DFT results

1. intermetallic KGa3 in F222, point defect Pb(Ga) (4-fold site), 1 in 18: r2SCAN meta-GGA cell parameter a 8.799 angstrom, b 9.006 angstrom, c-axis length 15.06 angstrom, average bond length at the dopant site (4 nearest neighbors) 2.696 angstrom, volume change per atom 4.329 %
2. Ta4AuC3 in P63/mmc: r2SCAN meta-GGA cell parameter a 3.139 angstrom, c-axis length 24.23 angstrom
3. stannite-type copper zinc tin sulfide, point defect Ru(Zn), 1 in 5: r2SCAN meta-GGA cell parameter a 5.452 angstrom, c-axis length 10.68 angstrom, average bond length at the dopant site (4 nearest neighbors) 2.257 angstrom, volume change per atom 0.085 %
4. Pd3AuIn in Cmcm: r2SCAN meta-GGA cell parameter a 4.618 angstrom, b 12.68 angstrom, c-axis length 5.725 angstrom, D_calc 12.51 g/cm3, avg. NN distance r_NN 2.761 angstrom, shortest interatomic distance d_min 2.753 angstrom
5. rock-salt CrN in Fm-3m, Na substituting for Cr, 1 in 16: DFT (PBEsol) (remark: not the ground state) cell parameter a 4.068 angstrom, average bond length at the dopant site (6 nearest neighbors) 2.131 angstrom, volume change per atom 0.746 %
6. CaPtP (calcium platinum phosphide) in Pmc21: r2SCAN meta-GGA cell parameter a 4.355 angstrom, b 8.324 angstrom, c-axis length 6.530 angstrom, D_calc 7.468 g/cm3, avg. NN distance r_NN 2.544 angstrom, shortest interatomic distance d_min 2.281 angstrom
7. YWN3 in P21/m: r2SCAN meta-GGA cell parameter a 5.713 angstrom, b 3.632 angstrom, c-axis length 7.925 angstrom
8. intermetallic TaNbW4Mo2 in P-4m2, point defect Zr(W) (site 1 of 3), 6.25% Zr: r2SCAN meta-GGA cell parameter a 4.528 angstrom, c-axis length 6.402 angstrom, average bond length at the dopant site (8 nearest neighbors) 2.823 angstrom, volume change per atom 1.013 %
9. intermetallic HfPtNiZn in I-4m2: r2SCAN meta-GGA cell parameter a 3.982 angstrom, c-axis length 7.485 angstrom
10. Hf8CN5 in P1, O substituting for N (site 4 of 5), 1 in 10: r2SCAN meta-GGA cell parameter a 4.538 angstrom, b 5.578 angstrom, c-axis length 8.495 angstrom, average bond length at the dopant site (6 nearest neighbors) 2.325 angstrom, volume change per atom 0.058 %
11. NaBaNb2O6 (sodium barium niobium oxide) in P4/mmm, point defect Sr(Ba), 25% Sr: r2SCAN meta-GGA cell parameter a 5.683 angstrom, c-axis length 4.025 angstrom, average bond length at the dopant site (12 nearest neighbors) 2.803 angstrom, volume change per atom -0.647 %
12. Na2NiPbO4 (sodium nickel lead oxide) in P2/m, point defect F(O) (next to 3 Na, 2 Ni and 1 Pb), 6.25% F: r2SCAN meta-GGA cell parameter a 5.479 angstrom, b 3.258 angstrom, c-axis length 5.703 angstrom, average bond length at the dopant site (6 nearest neighbors) 2.381 angstrom, volume change per atom 1.810 %
13. SrCaAg3 in Cmcm, Cd substituting for Ca, 1 in 6: r2SCAN meta-GGA cell parameter a 3.899 angstrom, b 28.01 angstrom, c-axis length 4.704 angstrom, average bond length at the dopant site (7 nearest neighbors) 3.049 angstrom, volume change per atom -3.991 %
14. In2GaSb3 in P3m1: r2SCAN meta-GGA cell parameter a 4.522 angstrom, c-axis length 22.44 angstrom
15. intermetallic IrPt2NiAl4 in Fmm2: r2SCAN meta-GGA cell parameter a 5.785 angstrom, b 5.786 angstrom, c-axis length 12.99 angstrom, D_calc 11.44 g/cm3, avg. NN distance r_NN 2.538 angstrom, mean interatomic distance between platinum and its 12 nearest neighbouring atoms 2.709 angstrom
16. rock-salt magnesium selenide, point defect Be(Mg), 1 in 27: r2SCAN meta-GGA cell parameter a 5.477 angstrom, average bond length at the dopant site (6 nearest neighbors) 2.645 angstrom, volume change per atom 0.211 %
17. In3Ga4As7 (indium gallium arsenide) in P1: r2SCAN meta-GGA cell parameter a 4.135 angstrom, b 9.271 angstrom, c-axis length 10.15 angstrom
18. stannite CZGSe, point defect Ti(Ge), 1 in 4: r2SCAN meta-GGA cell parameter a 5.593 angstrom, c-axis length 11.16 angstrom, average bond length at the dopant site (4 nearest neighbors) 2.419 angstrom, volume change per atom 0.228 %
19. intermetallic Zr2TiGa2 in C2/m, point defect Hf(Ti), 1 in 7: r2SCAN meta-GGA cell parameter a 6.995 angstrom, b 8.387 angstrom, c-axis length 3.950 angstrom, average bond length at the dopant site (4 nearest neighbors) 2.631 angstrom, volume change per atom 0.829 %
20. Sn2Ge3Si7 in Cm, Al substituting for Ge (next to 2 Ge and 2 Si), 1 in 9: r2SCAN meta-GGA cell parameter a 13.32 angstrom, b 4.010 angstrom, c-axis length 11.45 angstrom, average bond length at the dopant site (4 nearest neighbors) 2.452 angstrom, volume change per atom 0.224 %
21. CdCrF6 (cadmium chromium fluoride) in R-3: r2SCAN meta-GGA cell parameter a 5.119 angstrom, c-axis length 14.08 angstrom [measured: a = 5.14, c = 14.075 Å]
22. Cs3TeO3F3 in R3, point defect S(F), 1 in 9: HSE06 hybrid DFT cell parameter a 6.817 angstrom, c-axis length 17.23 angstrom, average distance from the dopant site to its nearest neighbor 2.411 angstrom, volume change per atom 4.144 %
23. MnFe2Si in Fm-3m, Be substituting for Mn, 1 in 8: r2SCAN meta-GGA cell parameter a 5.554 angstrom, average bond length at the dopant site (8 nearest neighbors) 2.354 angstrom, volume change per atom 0.322 %
24. InGa3As2Sb2 in Cmm2, point defect Ge(As), 12.5% Ge: r2SCAN meta-GGA cell parameter a 8.468 angstrom, b 8.522 angstrom, c-axis length 6.022 angstrom, average bond length at the dopant site (4 nearest neighbors) 2.502 angstrom, volume change per atom -0.137 %
25. GdVO4 in I41/amd, Cd substituting for Gd, 1 in 6: DFT (PBEsol) cell parameter a 7.168 angstrom, c-axis length 6.311 angstrom, average bond length at the dopant site (8 nearest neighbors) 2.433 angstrom, volume change per atom -0.233 %
26. Sc6PtTe2 in P31m: r2SCAN meta-GGA cell parameter a 7.792 angstrom, c-axis length 3.803 angstrom
27. CaPtGe (calcium platinum germanide) in Imm2, point defect Al(Pt), 1 in 8: r2SCAN meta-GGA cell parameter a 4.381 angstrom, b 7.233 angstrom, c-axis length 7.556 angstrom, average bond length at the dopant site (3 nearest neighbors) 2.585 angstrom, volume change per atom 0.910 %
28. intermetallic Nb14WZn in P4/mmm: r2SCAN meta-GGA cell parameter a 6.559 angstrom, c-axis length 6.572 angstrom
29. intermetallic Fe2Co2Pd, slab model of the (101) surface, about 11 Å thick (on the ordered crystal's own axes): DFT (PBEsol) cell parameter a 2.783 angstrom, b 15.38 angstrom, avg. NN distance r_NN 2.384 angstrom, distance between the outermost atomic planes 9.909 angstrom
30. Chevrel-phase Mo3Te4, point defect Ti(Mo), 1 in 12: r2SCAN meta-GGA cell parameter a 10.40 angstrom, c-axis length 11.90 angstrom, average bond length at the dopant site (9 nearest neighbors) 2.879 angstrom, volume change per atom 0.058 %
31. HgCr2O4 in Fd-3m, In substituting for Hg, 1 in 4: r2SCAN meta-GGA cell parameter a 8.706 angstrom, average bond length at the dopant site (4 nearest neighbors) 2.093 angstrom, volume change per atom -0.123 %
32. CsK4CuO2Se in P4/mmm, Cd substituting for Cu, 1 in 4: r2SCAN meta-GGA cell parameter a 5.315 angstrom, c-axis length 9.479 angstrom, average bond length at the dopant site (2 nearest neighbors) 2.003 angstrom, volume change per atom 2.253 %